Calculated properties

1. Zr6FeAl2 [P-62m]: r²SCAN volume 20.3 Å³ per atom; vs expt.: volume = 20.29 Å³/atom (diffraction)
2. Ba4In2Te2Se5 [P4/mbm]: r2SCAN+rVV10 volume 32.3 Å³ per atom
3. CuIn7Ga8Al16O48 [C2]: r²SCAN volume 11.5 Å³ per atom
4. Sc5GeTe4 [I4/m]: r2SCAN+rVV10 volume 24.4 Å³ per atom
5. pyrochlore Dy2Sn2O7: r²SCAN volume 12.8 Å³ per atom
6. HgAu2GeTe2Se2 [C2]: HSE06+D3 volume 26.2 Å³ per atom
7. LiBiO3 [Pccn]: HSE volume 11.6 Å³ per atom
8. CdGe2O5 [P-1]: r2SCAN+rVV10 volume 11.1 Å³ per atom
9. LiNd(SeO4)2 [P-1]: r²SCAN volume 13.7 Å³ per atom
10. PbLa2Te4 [I-42d]: r2SCAN+rVV10 volume 32.8 Å³ per atom
11. GdAuZn2 [Fm-3m]: r²SCAN volume 18.1 Å³ per atom
12. AlSe [P6_3/mmc]: optB86b-vdW volume 25.1 Å³ per atom
13. Ta7Nb8C16Bi [P-1]: r²SCAN volume 11.5 Å³ per atom
14. Nd3CuGe3 [C2/m]: r²SCAN volume 23.0 Å³ per atom
15. Pd3HgPbSe2 [R-3m]: r²SCAN volume 21.2 Å³ per atom
16. AgIn5S8 [F-43m]: r²SCAN volume 23.0 Å³ per atom
17. ReAl6 [Cmcm]: r²SCAN volume 16.0 Å³ per atom
18. corundum-type In2O3 [R-3c]: r2SCANh volume 12.6 Å³ per atom; vs expt.: volume = 12.61 Å³/atom (diffraction)
19. Sr2BiSbO6 [R-3]: r²SCAN volume 14.8 Å³ per atom
20. V40C17 [P-1], no spin: r²SCAN volume 10.5 Å³ per atom
21. CaMnF5 [C2/c]: r2SCAN+U volume 14.5 Å³ per atom; vs expt.: CaMnF5 (P2/c): volume = 14.28 Å³/atom (293 K, diffraction)
22. MgGeAs2 [I-42d]: optB86b-vdW volume 25.0 Å³ per atom
23. Mg4CdTe5 [P3m1]: r2SCAN+rVV10 volume 33.6 Å³ per atom
24. HgZn2Te3 [Cc]: HSE volume 30.9 Å³ per atom